Relaxed structures from a DFT study of Cu on Dy's site in Dy2O3 (Ia-3)

They can include metastable forms and reference structures, such as a clean host or a free molecule. Learned potentials proposed many of the starting structures, and made any amorphous part.

A periodic cell (CuDy31O48, charge +2), relaxed in r2SCAN with forces of up to 0.11 eV/Å left:
80
Lattice="0 0 -10.5989 0 10.5989 0 10.5989 0 0" pbc="T T T"
Dy 10.575 0.086 -10.58
Dy 2.633 2.971 -10.574
Dy 7.963 7.619 -10.597
O 9.134 9.234 -9.564
O 6.781 3.941 -9.549
O 1.494 6.798 -9.505
O 3.796 1.253 -9.395
O 9.485 1.552 -9.257
O 1.041 3.837 -9.242
O 6.311 6.829 -9.24
O 4.152 9.201 -9.15
O 6.67 1.045 -9.105
O 3.92 4.232 -9.105
O 9.224 6.364 -9.077
O 1.062 10.123 -8.533
Dy 5.319 2.665 -8.298
Dy 10.56 7.958 -8.219
Dy 8.301 0 -7.947
Dy 2.301 5.3 -7.949
Dy 7.613 5.299 -7.949
Cu 3.74 10.598 -7.949
Dy 10.558 2.642 -7.681
Dy 5.316 7.931 -7.598
O 1.046 0.484 -7.363
O 9.223 4.238 -6.817
O 3.919 6.363 -6.791
O 6.67 9.55 -6.794
O 4.151 1.395 -6.748
O 6.311 3.77 -6.657
O 1.042 6.763 -6.655
O 9.487 9.046 -6.639
O 3.795 9.344 -6.503
O 1.492 3.801 -6.395
O 9.132 1.366 -6.33
O 6.78 6.657 -6.349
Dy 2.715 2.326 -5.266
Dy 7.963 2.981 -5.298
Dy 0.007 5.266 -5.298
Dy 5.304 5.307 -5.293
Dy 2.633 7.627 -5.321
Dy 7.941 8.249 -5.279
Dy 10.572 10.513 -5.313
Dy 5.343 10.585 -5.275
O 6.802 1.365 -4.256
O 3.791 3.904 -4.263
O 9.139 6.658 -4.245
O 1.515 9.219 -4.224
O 1.071 1.49 -4.047
O 9.559 3.795 -3.929
O 4.248 6.813 -3.942
O 6.341 9.111 -3.927
O 3.949 1.046 -3.81
O 6.668 4.255 -3.8
O 1.399 6.344 -3.825
O 9.246 9.535 -3.801
Dy 5.32 2.652 -2.976
Dy 0.02 7.933 -2.966
Dy 2.327 0 -2.649
Dy 7.634 0.001 -2.649
Dy 2.997 5.3 -2.649
Dy 8.295 5.3 -2.649
Dy 0.02 2.665 -2.33
Dy 5.322 7.946 -2.323
O 9.247 1.063 -1.495
O 1.399 4.255 -1.475
O 6.669 6.344 -1.496
O 3.951 9.552 -1.49
O 6.34 1.488 -1.372
O 4.247 3.787 -1.356
O 9.558 6.804 -1.368
O 1.071 9.109 -1.25
O 1.516 1.379 -1.073
O 9.139 3.942 -1.051
O 3.793 6.694 -1.035
O 6.805 9.234 -1.045
Dy 5.343 0.013 -0.024
Dy 7.941 2.348 -0.019
Dy 0.008 5.333 -0.001
Dy 5.305 5.292 -0.004
Dy 2.717 8.272 -0.034

A periodic cell (CuDy31O48, charge +2, atomic moments summing to 1.9 μB), relaxed in r2SCAN with forces of up to 0.34 eV/Å left:
80
Lattice="0 0 -10.5989 0 10.5989 0 10.5989 0 0" pbc="T T T"
Dy 5.301 0.02 -10.591
Dy 2.655 2.971 -10.584
Dy 7.952 7.626 -10.591
O 6.775 3.929 -9.554
O 3.78 1.324 -9.495
O 1.485 6.809 -9.495
O 9.218 9.234 -9.532
O 9.514 1.534 -9.261
O 1.04 3.855 -9.253
O 6.318 6.825 -9.233
O 4.171 9.156 -9.186
O 6.674 1.042 -9.1
O 3.919 4.252 -9.109
O 9.213 6.339 -9.073
O 1.197 10.143 -8.476
Dy 5.281 2.64 -8.298
Dy 10.525 7.865 -8.204
Cu 3.551 10.597 -7.95
Dy 8.302 0 -7.947
Dy 2.314 5.3 -7.949
Dy 7.567 5.299 -7.949
Dy 10.523 2.735 -7.693
Dy 5.28 7.957 -7.599
O 1.18 0.461 -7.416
O 9.212 4.262 -6.823
O 3.918 6.345 -6.787
O 6.673 9.554 -6.798
O 4.171 1.441 -6.712
O 6.319 3.773 -6.664
O 1.04 6.745 -6.643
O 9.514 9.065 -6.635
O 9.215 1.366 -6.362
O 1.485 3.791 -6.405
O 3.779 9.274 -6.401
O 6.775 6.669 -6.345
Dy 2.743 2.348 -5.256
Dy 7.952 2.974 -5.304
Dy 0.011 5.272 -5.275
Dy 5.308 5.309 -5.298
Dy 2.654 7.628 -5.312
Dy 7.926 8.256 -5.285
Dy 5.301 10.578 -5.306
Dy 10.549 10.5 -5.233
O 6.808 1.361 -4.274
O 3.802 3.917 -4.257
O 9.135 6.663 -4.245
O 1.497 9.215 -4.207
O 1.075 1.486 -4.049
O 9.548 3.792 -3.939
O 4.255 6.803 -3.932
O 6.343 9.11 -3.928
O 3.953 1.056 -3.796
O 6.682 4.249 -3.812
O 1.383 6.334 -3.8
O 9.238 9.539 -3.782
Dy 5.329 2.652 -2.976
Dy 0.02 7.923 -2.951
Dy 2.342 0 -2.649
Dy 7.595 0 -2.65
Dy 3.002 5.299 -2.649
Dy 8.287 5.299 -2.649
Dy 0.019 2.676 -2.346
Dy 5.329 7.947 -2.324
O 9.238 1.058 -1.515
O 1.383 4.264 -1.498
O 6.683 6.351 -1.486
O 3.954 9.544 -1.503
O 6.342 1.489 -1.371
O 4.255 3.795 -1.366
O 9.547 6.807 -1.359
O 1.075 9.112 -1.248
O 1.497 1.385 -1.09
O 9.135 3.935 -1.052
O 3.803 6.682 -1.042
O 6.809 9.238 -1.025
Dy 10.549 0.1 -0.064
Dy 7.926 2.341 -0.014
Dy 0.011 5.328 -0.024
Dy 5.308 5.289 0
Dy 2.744 8.25 -0.045

A periodic cell (CuDy31O48, charge +4, atomic moments summing to 1.8 μB), relaxed in r2SCAN with forces of up to 0.32 eV/Å left:
80
Lattice="0 0 -10.5989 0 10.5989 0 10.5989 0 0" pbc="T T T"
O 6.785 3.93 -9.569
O 9.235 9.232 -9.566
O 3.774 1.208 -9.535
O 1.483 6.764 -9.529
O 9.555 1.506 -9.255
O 6.293 6.869 -9.266
O 1.052 3.822 -9.244
O 6.686 1.038 -9.13
O 3.925 4.203 -9.123
O 9.215 6.363 -9.078
O 1.678 9.932 -9.103
Dy 5.308 2.642 -8.325
Dy 10.583 7.913 -8.258
Cu 2.746 0.574 -8.085
Dy 7.646 5.231 -7.979
Dy 2.313 5.282 -7.963
Dy 8.323 10.588 -7.972
O 3.64 9.383 -7.785
Dy 10.582 2.663 -7.654
Dy 5.473 7.762 -7.531
O 1.401 0.951 -6.893
O 3.988 1.378 -6.891
O 9.208 4.216 -6.823
O 3.937 6.349 -6.781
O 6.652 9.512 -6.833
O 6.297 3.705 -6.669
O 1.031 6.745 -6.667
O 9.537 9.076 -6.672
O 9.161 1.342 -6.358
O 1.479 3.887 -6.379
O 6.829 6.598 -6.351
O 3.75 9.198 -6.448
Dy 5.407 0.064 -5.326
Dy 2.608 2.306 -5.299
Dy 7.978 2.964 -5.314
Dy 5.29 5.232 -5.271
Dy 10.567 5.257 -5.315
Dy 7.98 8.266 -5.283
Dy 0.013 10.536 -5.307
Dy 2.571 7.467 -5.238
O 6.799 1.353 -4.292
O 3.79 3.887 -4.263
O 9.109 6.657 -4.254
O 1.557 9.185 -4.267
O 1.06 1.458 -3.969
O 6.307 9.14 -3.976
O 3.961 1.007 -3.891
O 9.549 3.787 -3.944
O 4.26 6.766 -3.919
O 6.673 4.218 -3.813
O 1.37 6.296 -3.811
O 9.248 9.528 -3.822
Dy 5.289 2.658 -3.011
Dy 10.586 7.91 -2.992
Dy 2.352 0.001 -2.68
Dy 8.278 5.289 -2.653
Dy 7.659 10.591 -2.686
Dy 3 5.271 -2.634
Dy 0.026 2.669 -2.352
Dy 5.306 7.942 -2.309
O 9.256 1.055 -1.513
O 1.388 4.256 -1.482
O 6.672 6.364 -1.498
O 6.376 1.51 -1.403
O 4.259 3.782 -1.374
O 9.558 6.795 -1.376
O 1.056 9.08 -1.365
O 3.949 9.555 -1.358
O 1.531 1.377 -1.111
O 9.134 3.937 -1.057
O 6.823 9.259 -1.062
O 3.783 6.704 -1.03
Dy 5.424 0.123 -0.117
Dy 2.565 8.299 -0.092
Dy 0.015 0.082 -0.042
Dy 7.998 2.354 -0.012
Dy 2.622 2.986 -0.024
Dy 0.004 5.309 -0.016
Dy 5.292 5.291 -0.028
Dy 7.988 7.635 -0.027

A periodic cell (CuDy31O48, charge -4), relaxed in r2SCAN with forces of up to 0.19 eV/Å left:
80
Lattice="0 0 -10.5989 0 10.5989 0 10.5989 0 0" pbc="T T T"
Dy 5.243 5.285 -10.578
Dy 7.927 7.616 -10.573
Dy 5.315 10.556 -10.563
Dy 0.121 0.103 -10.497
Dy 2.513 2.858 -10.451
Dy 2.672 8.346 -10.523
O 4.199 1.638 -10.009
O 6.773 3.922 -9.558
O 1.499 6.68 -9.572
O 9.087 9.235 -9.532
O 4.428 8.929 -9.355
O 9.43 1.537 -9.22
O 0.902 3.98 -9.195
O 6.371 6.757 -9.202
O 6.693 1.002 -9.078
O 3.874 4.291 -9.083
O 9.216 6.353 -9.12
O 1.329 9.416 -9.089
Cu 1.956 0.778 -8.603
Dy 5.233 2.582 -8.337
Dy 10.595 7.953 -8.278
Dy 2.266 5.3 -7.957
Dy 7.598 5.29 -7.952
Dy 8.298 0.003 -7.947
Dy 0.115 2.556 -7.675
Dy 5.246 8 -7.576
O 9.236 4.277 -6.791
O 3.904 6.307 -6.791
O 6.705 9.549 -6.798
O 6.377 3.837 -6.697
O 1.028 6.784 -6.654
O 1.341 1 -6.612
O 9.545 9.081 -6.645
O 4.451 1.66 -6.533
O 9.098 1.362 -6.338
O 1.51 3.919 -6.327
O 6.784 6.667 -6.323
O 3.996 9.052 -6.074
Dy 5.286 0.011 -5.352
Dy 2.683 2.239 -5.374
Dy 7.948 2.988 -5.34
Dy 0 5.27 -5.311
Dy 5.272 5.256 -5.324
Dy 2.668 7.588 -5.28
Dy 7.937 8.284 -5.289
Dy 0.011 10.59 -5.287
O 3.788 3.911 -4.253
O 9.099 6.66 -4.252
O 6.844 1.373 -4.242
O 1.482 9.192 -4.24
O 1.023 1.486 -3.918
O 9.529 3.805 -3.938
O 4.263 6.739 -3.899
O 6.376 9.09 -3.907
O 3.935 1.029 -3.792
O 6.665 4.25 -3.816
O 1.354 6.319 -3.769
O 9.231 9.516 -3.773
Dy 5.291 2.628 -2.975
Dy 0.012 7.956 -2.965
Dy 8.265 5.303 -2.653
Dy 2.313 10.592 -2.665
Dy 2.999 5.258 -2.613
Dy 7.632 10.597 -2.642
Dy 10.593 2.646 -2.326
Dy 5.288 7.946 -2.309
O 9.244 1.073 -1.489
O 1.344 4.255 -1.485
O 6.653 6.336 -1.489
O 3.935 9.544 -1.526
O 6.405 1.467 -1.419
O 4.311 3.861 -1.42
O 9.507 6.827 -1.386
O 1.058 9.13 -1.37
O 1.492 1.403 -1.201
O 9.07 3.952 -1.058
O 6.832 9.199 -1.084
O 3.779 6.676 -1.04
Dy 7.914 2.311 -0.01
Dy 10.596 5.343 -0.021

A periodic cell (CuDy31O48, charge -3, atomic moments summing to 0.7 μB), relaxed in r2SCAN with forces of up to 0.17 eV/Å left:
80
Lattice="0 0 -10.5989 0 10.5989 0 10.5989 0 0" pbc="T T T"
Dy 5.259 5.296 -10.571
Dy 7.927 7.62 -10.572
Dy 0.105 0.101 -10.505
Dy 2.552 2.936 -10.515
Dy 2.669 8.336 -10.542
Dy 5.272 10.552 -10.542
O 3.902 1.413 -9.689
O 6.767 3.916 -9.561
O 1.497 6.686 -9.574
O 9.101 9.247 -9.547
O 4.438 8.881 -9.38
O 9.444 1.538 -9.225
O 0.955 3.944 -9.225
O 6.379 6.741 -9.204
O 6.665 1.022 -9.096
O 3.884 4.255 -9.089
O 9.232 6.365 -9.11
O 1.364 9.489 -9.115
Cu 2.22 0.768 -8.574
Dy 5.242 2.587 -8.296
Dy 0.024 7.982 -8.296
Dy 8.29 0.006 -7.956
Dy 2.279 5.313 -7.957
Dy 7.607 5.288 -7.953
Dy 0.085 2.582 -7.676
Dy 5.253 7.995 -7.58
O 9.252 4.256 -6.803
O 3.914 6.3 -6.797
O 6.704 9.559 -6.802
O 1.365 1.026 -6.723
O 6.384 3.831 -6.694
O 1.033 6.79 -6.668
O 9.55 9.094 -6.67
O 4.452 1.682 -6.504
O 9.107 1.366 -6.351
O 1.516 3.924 -6.349
O 6.794 6.666 -6.328
O 3.992 9.057 -6.093
Dy 2.679 2.256 -5.364
Dy 5.279 0.005 -5.346
Dy 7.951 2.982 -5.328
Dy 0.004 5.28 -5.315
Dy 5.286 5.266 -5.317
Dy 2.673 7.592 -5.288
Dy 7.941 8.294 -5.297
Dy 0.032 10.589 -5.329
O 9.106 6.668 -4.262
O 1.483 9.198 -4.255
O 6.836 1.377 -4.223
O 3.79 3.912 -4.243
O 1.022 1.486 -3.942
O 9.535 3.811 -3.938
O 4.263 6.742 -3.902
O 6.378 9.092 -3.903
O 3.924 1.03 -3.789
O 6.663 4.247 -3.807
O 1.358 6.321 -3.772
O 9.235 9.546 -3.8
Dy 5.283 2.623 -2.985
Dy 0.005 7.965 -2.979
Dy 8.269 5.31 -2.659
Dy 2.301 10.59 -2.67
Dy 2.991 5.265 -2.627
Dy 7.619 10.594 -2.636
Dy 10.586 2.644 -2.33
Dy 5.287 7.949 -2.305
O 9.232 1.071 -1.488
O 1.339 4.256 -1.494
O 6.652 6.332 -1.485
O 3.921 9.553 -1.524
O 6.343 1.471 -1.381
O 4.25 3.79 -1.36
O 9.51 6.827 -1.386
O 1.04 9.135 -1.375
O 1.5 1.403 -1.167
O 9.073 3.95 -1.06
O 6.808 9.207 -1.06
O 3.78 6.66 -1.048
Dy 7.909 2.311 -0.013
Dy 10.584 5.344 -0.02

A periodic cell (CuDy31O48, charge -1, atomic moments summing to 1 μB), relaxed in r2SCAN with forces of up to 0.14 eV/Å left:
80
Lattice="0 0 -10.5989 0 10.5989 0 10.5989 0 0" pbc="T T T"
Dy 0 0.022 -10.588
Dy 7.928 2.301 -10.593
Dy 5.285 5.312 -10.589
Dy 2.619 8.308 -10.571
Dy 5.249 0.021 -10.52
O 3.968 1.553 -9.77
O 6.798 3.948 -9.562
O 9.095 9.228 -9.554
O 1.472 6.667 -9.549
O 9.551 1.497 -9.222
O 1.03 3.798 -9.226
O 6.314 6.842 -9.22
O 6.696 1.034 -9.076
O 3.908 4.312 -9.098
O 9.214 6.35 -9.11
O 4.089 9.15 -9.101
O 1.321 9.565 -9.094
Dy 5.262 2.625 -8.306
Dy 10.581 7.942 -8.279
Dy 2.288 5.291 -7.95
Dy 7.6 5.304 -7.941
Dy 8.299 10.592 -7.94
Cu 2.691 10.064 -7.795
Dy 0.06 2.583 -7.612
Dy 5.257 7.982 -7.58
O 1.48 0.861 -6.83
O 9.258 4.223 -6.832
O 3.904 6.353 -6.788
O 6.671 9.553 -6.796
O 6.395 3.853 -6.682
O 1.025 6.776 -6.665
O 9.536 9.073 -6.662
O 4.455 1.705 -6.516
O 1.508 3.872 -6.35
O 9.154 1.352 -6.338
O 6.77 6.685 -6.336
O 3.773 9.254 -6.285
Dy 5.285 0.042 -5.348
Dy 2.703 2.25 -5.345
Dy 7.947 2.976 -5.322
Dy 5.286 5.274 -5.314
Dy 10.597 5.268 -5.305
Dy 2.638 7.603 -5.291
Dy 7.928 8.289 -5.285
Dy 0.045 10.55 -5.313
O 9.096 6.651 -4.264
O 6.816 1.375 -4.239
O 3.787 3.918 -4.248
O 1.494 9.199 -4.212
O 1.035 1.467 -3.942
O 9.538 3.792 -3.938
O 4.248 6.795 -3.927
O 6.334 9.106 -3.921
O 3.925 1.021 -3.772
O 6.664 4.246 -3.814
O 1.357 6.33 -3.812
O 9.225 9.532 -3.792
Dy 5.293 2.638 -2.986
Dy 10.588 7.935 -2.983
Dy 2.99 5.303 -2.654
Dy 8.274 5.289 -2.656
Dy 2.304 10.597 -2.633
Dy 7.59 10.59 -2.639
Dy 10.593 2.638 -2.324
Dy 5.285 7.965 -2.299
O 9.217 1.046 -1.492
O 1.346 4.27 -1.524
O 6.661 6.346 -1.501
O 6.339 1.482 -1.362
O 4.261 3.845 -1.392
O 9.539 6.783 -1.374
O 1.019 9.101 -1.353
O 3.909 9.546 -1.449
O 1.479 1.384 -1.056
O 9.089 3.917 -1.054
O 3.786 6.69 -1.03
O 6.782 9.216 -1.038
Dy 2.664 3.009 -0.013
Dy 10.582 5.285 0
Dy 7.936 7.614 -0.003

A periodic cell (CuDy31O48, charge +1, atomic moments summing to 1 μB), relaxed in r2SCAN with forces of up to 0.17 eV/Å left:
80
Lattice="0 0 -10.5989 0 10.5989 0 10.5989 0 0" pbc="T T T"
Dy 5.309 0.014 -10.597
Dy 10.575 0.085 -10.586
Dy 2.66 2.962 -10.576
Dy 5.308 5.296 -10.594
Dy 7.954 7.62 -10.593
O 6.782 3.937 -9.556
O 9.135 9.233 -9.563
O 3.822 1.337 -9.511
O 1.493 6.794 -9.506
O 9.488 1.552 -9.255
O 1.039 3.833 -9.244
O 6.332 6.811 -9.23
O 4.205 9.13 -9.204
O 6.673 1.043 -9.099
O 3.916 4.26 -9.106
O 9.232 6.362 -9.076
O 1.063 10.123 -8.536
Dy 5.288 2.649 -8.297
Dy 10.563 7.956 -8.22
Dy 8.302 -0.001 -7.948
Dy 2.299 5.3 -7.949
Dy 7.602 5.3 -7.949
Cu 3.692 10.598 -7.949
Dy 10.561 2.643 -7.677
Dy 5.287 7.949 -7.599
O 1.05 0.475 -7.363
O 9.231 4.239 -6.82
O 3.915 6.338 -6.789
O 6.672 9.555 -6.798
O 4.203 1.467 -6.694
O 6.332 3.788 -6.667
O 1.039 6.767 -6.653
O 9.488 9.046 -6.641
O 1.492 3.806 -6.393
O 3.822 9.261 -6.385
O 9.134 1.367 -6.332
O 6.782 6.66 -6.342
Dy 2.738 2.334 -5.272
Dy 7.955 2.98 -5.304
Dy 0.008 5.272 -5.293
Dy 5.308 5.302 -5.303
Dy 2.659 7.637 -5.32
Dy 7.928 8.259 -5.282
Dy 10.575 10.514 -5.31
Dy 5.308 10.585 -5.3
O 6.803 1.369 -4.253
O 3.795 3.912 -4.258
O 9.133 6.661 -4.247
O 1.497 9.213 -4.212
O 1.066 1.487 -4.053
O 9.552 3.798 -3.934
O 4.255 6.799 -3.934
O 6.345 9.111 -3.923
O 3.941 1.052 -3.791
O 6.673 4.257 -3.8
O 1.384 6.337 -3.807
O 9.245 9.537 -3.803
Dy 5.324 2.647 -2.977
Dy 0.016 7.933 -2.959
Dy 2.322 0.001 -2.649
Dy 7.622 0.001 -2.65
Dy 2.993 5.299 -2.649
Dy 8.297 5.299 -2.648
Dy 0.015 2.665 -2.338
Dy 5.323 7.952 -2.322
O 9.245 1.061 -1.495
O 1.383 4.261 -1.491
O 6.673 6.343 -1.498
O 3.942 9.548 -1.508
O 6.344 1.487 -1.376
O 4.255 3.8 -1.364
O 9.552 6.801 -1.363
O 1.067 9.112 -1.244
O 1.497 1.386 -1.085
O 9.133 3.937 -1.05
O 3.797 6.688 -1.04
O 6.804 9.23 -1.047
Dy 7.928 2.339 -0.016
Dy 0.009 5.327 -0.005
Dy 2.74 8.265 -0.027

A periodic cell (CuDy31O48, charge +3, atomic moments summing to 0.9 μB), relaxed in r2SCAN with forces of up to 0.91 eV/Å left:
80
Lattice="0 0 -10.5989 0 10.5989 0 10.5989 0 0" pbc="T T T"
Dy 2.64 2.973 -10.582
O 6.781 3.932 -9.55
O 1.483 6.814 -9.488
O 9.216 9.226 -9.535
O 3.793 1.244 -9.386
O 9.513 1.538 -9.276
O 1.05 3.86 -9.255
O 6.312 6.835 -9.243
O 4.127 9.2 -9.152
O 6.681 1.041 -9.102
O 3.928 4.228 -9.11
O 9.207 6.328 -9.08
O 1.038 10.15 -8.471
Dy 5.32 2.665 -8.297
Dy 10.509 7.846 -8.191
Cu 3.795 -0.001 -7.949
Dy 8.313 -0.001 -7.947
Dy 2.325 5.299 -7.949
Dy 7.575 5.298 -7.949
Dy 10.507 2.752 -7.707
Dy 5.318 7.931 -7.6
O 1.028 0.446 -7.428
O 9.206 4.271 -6.816
O 3.927 6.367 -6.786
O 6.68 9.554 -6.796
O 4.127 1.396 -6.745
O 6.313 3.762 -6.654
O 1.05 6.739 -6.642
O 9.513 9.058 -6.621
O 3.793 9.353 -6.511
O 9.216 1.372 -6.361
O 1.482 3.784 -6.412
O 6.781 6.665 -6.349
Dy 7.963 2.982 -5.294
Dy 0.017 5.266 -5.273
Dy 5.311 5.31 -5.29
Dy 2.641 7.624 -5.314
Dy 7.938 8.244 -5.278
Dy 5.346 10.585 -5.273
Dy 2.726 2.351 -5.243
Dy 10.53 10.504 -5.21
O 6.818 1.361 -4.274
O 3.804 3.915 -4.257
O 9.146 6.657 -4.244
O 1.513 9.225 -4.226
O 1.081 1.49 -4.039
O 9.559 3.792 -3.933
O 4.255 6.814 -3.94
O 6.343 9.111 -3.927
O 3.964 1.055 -3.808
O 6.685 4.25 -3.811
O 1.406 6.343 -3.819
O 9.238 9.527 -3.767
Dy 5.331 2.658 -2.974
Dy 0.029 7.916 -2.956
Dy 2.352 0 -2.65
Dy 7.607 0 -2.65
Dy 3.007 5.299 -2.649
Dy 8.294 5.298 -2.649
Dy 0.028 2.681 -2.342
Dy 5.33 7.94 -2.324
O 9.238 1.069 -1.531
O 1.406 4.254 -1.48
O 6.684 6.349 -1.488
O 3.964 9.544 -1.491
O 6.341 1.486 -1.371
O 4.255 3.783 -1.358
O 9.557 6.807 -1.365
O 1.082 9.107 -1.259
O 1.512 1.373 -1.072
O 9.146 3.94 -1.053
O 3.805 6.683 -1.04
O 6.819 9.237 -1.025
Dy 10.53 0.093 -0.087
Dy 2.727 8.247 -0.056
Dy 5.346 0.012 -0.025
Dy 7.938 2.353 -0.021
Dy 0.017 5.332 -0.025
Dy 5.311 5.286 -0.007
Dy 7.963 7.616 -0.002

A periodic cell (CuDy31O48, charge -1, atomic moments summing to 1 μB), relaxed in r2SCAN with forces of up to 0.20 eV/Å left:
80
Lattice="0 0 -10.5989 0 10.5989 0 10.5989 0 0" pbc="T T T"
Dy 7.971 2.261 -10.554
Dy 2.607 2.936 -10.577
Dy 5.291 5.273 -10.594
Dy 10.59 5.273 -10.592
Dy 5.294 10.573 -10.592
O 1.485 6.665 -9.558
O 9.155 9.283 -9.63
O 3.805 1.353 -9.544
O 6.779 3.911 -9.542
O 1.039 3.804 -9.208
O 6.35 6.792 -9.233
O 4.239 9.093 -9.216
O 1.324 9.624 -9.217
O 6.642 1.007 -9.09
O 9.441 1.624 -9.099
O 3.91 4.228 -9.098
O 9.226 6.356 -9.105
Dy 0.004 8.008 -8.36
Dy 5.292 2.625 -8.284
Dy 8.33 0.013 -7.988
Dy 7.604 5.284 -7.951
Dy 2.95 10.588 -7.977
Dy 2.291 5.29 -7.942
Dy 10.573 2.631 -7.59
Dy 5.292 7.943 -7.61
O 1.364 1.024 -6.774
O 9.212 4.245 -6.779
O 3.926 6.323 -6.796
O 6.672 9.539 -6.798
O 4.236 1.475 -6.666
O 6.338 3.783 -6.664
O 1.029 6.796 -6.686
O 9.556 9.092 -6.695
O 3.788 9.208 -6.352
O 9.099 1.35 -6.295
O 1.512 3.926 -6.315
O 6.783 6.651 -6.346
Dy 2.633 2.271 -5.273
Dy 7.945 2.963 -5.281
Dy 5.29 5.273 -5.293
Dy 10.591 5.275 -5.294
Dy 2.635 7.584 -5.305
Dy 7.947 8.279 -5.313
Dy 5.293 10.576 -5.294
Dy 10.592 10.573 -5.294
O 9.07 6.625 -4.268
O 1.484 9.198 -4.292
O 6.798 1.338 -4.231
O 3.801 3.896 -4.239
O 1.028 1.459 -3.888
O 9.552 3.755 -3.903
O 4.243 6.764 -3.924
O 6.343 9.073 -3.922
O 3.912 1.008 -3.789
O 6.657 4.223 -3.79
O 1.367 6.301 -3.808
O 9.218 9.523 -3.81
Dy 5.292 2.603 -2.976
Dy 0.001 7.917 -2.994
Dy 2.978 5.264 -2.639
Dy 8.291 5.257 -2.644
Dy 2.254 10.533 -2.603
Dy 7.631 10.556 -2.61
Dy 5.29 7.922 -2.304
Dy 10.579 2.549 -2.232
O 1.363 4.186 -1.481
O 6.671 6.32 -1.492
O 1.156 8.921 -1.488
O 3.946 9.543 -1.498
O 9.26 0.921 -1.366
O 6.355 1.454 -1.37
O 4.235 3.757 -1.354
O 9.541 6.747 -1.379
O 1.425 1.263 -0.961
O 9.097 3.882 -1.03
O 3.802 6.637 -1.047
O 6.779 9.194 -1.044
Dy 7.971 7.614 -0.013
Dy 2.617 8.289 -0.03
Cu 10.592 10.58 -0.005

A periodic cell (CuDy31O48, charge -1, atomic moments summing to 1 μB), relaxed in r2SCAN with forces of up to 0.20 eV/Å left:
80
Lattice="0 0 -10.5989 0 10.5989 0 10.5989 0 0" pbc="T T T"
Dy 2.614 2.948 -10.569
Dy 0.002 5.294 -10.59
Dy 5.301 5.288 -10.591
Dy 2.614 8.317 -10.566
Dy 5.302 10.587 -10.588
Cu 0.021 0.016 -10.498
O 6.805 3.913 -9.556
O 1.508 6.642 -9.552
O 9.23 9.278 -9.643
O 3.82 1.364 -9.539
O 9.625 1.442 -9.286
O 1.047 3.805 -9.208
O 6.357 6.799 -9.225
O 4.291 9.101 -9.212
O 6.705 1.031 -9.105
O 3.928 4.235 -9.093
O 9.224 6.362 -9.108
O 1.469 9.461 -8.99
Dy 5.319 2.635 -8.293
Dy 0.039 7.972 -8.31
Dy 7.617 5.292 -7.96
Dy 8.358 10.584 -8.008
Dy 2.31 5.289 -7.938
Dy 2.996 10.582 -7.944
Dy 0.018 2.615 -7.627
Dy 5.308 7.946 -7.602
O 1.381 1.039 -6.763
O 9.237 4.234 -6.809
O 3.93 6.335 -6.783
O 6.689 9.553 -6.812
O 6.352 3.8 -6.669
O 1.051 6.78 -6.661
O 9.563 9.097 -6.684
O 4.269 1.509 -6.646
O 9.106 1.362 -6.37
O 1.496 3.907 -6.335
O 6.799 6.655 -6.343
O 3.808 9.214 -6.326
Dy 2.647 2.285 -5.269
Dy 7.953 2.978 -5.298
Dy 5.299 5.29 -5.289
Dy 10.595 5.29 -5.294
Dy 2.642 7.601 -5.286
Dy 7.949 8.287 -5.309
Dy 5.293 10.588 -5.292
Dy 10.597 10.589 -5.287
O 6.779 1.367 -4.267
O 9.094 6.661 -4.255
O 3.796 3.92 -4.24
O 1.481 9.22 -4.234
O 1.036 1.477 -3.888
O 9.55 3.799 -3.924
O 4.245 6.78 -3.915
O 6.322 9.068 -3.944
O 3.904 1.022 -3.77
O 6.668 4.239 -3.796
O 1.361 6.337 -3.781
O 9.21 9.54 -3.817
Dy 5.285 2.628 -2.979
Dy 10.587 7.962 -2.958
Dy 7.596 0 -2.651
Dy 2.982 5.287 -2.624
Dy 8.289 5.29 -2.643
Dy 2.233 10.588 -2.553
Dy 10.559 2.612 -2.275
Dy 5.284 7.944 -2.294
O 9.092 1.169 -1.652
O 1.377 4.227 -1.466
O 6.674 6.348 -1.491
O 3.912 9.557 -1.476
O 6.296 1.479 -1.363
O 4.235 3.781 -1.354
O 9.549 6.777 -1.372
O 1.028 9.079 -1.342
O 9.098 3.947 -1.02
O 3.801 6.666 -1.029
O 6.787 9.216 -1.041
O 1.356 1.296 -0.905
Dy 7.989 2.255 -0.032
Dy 7.992 7.637 -0.01
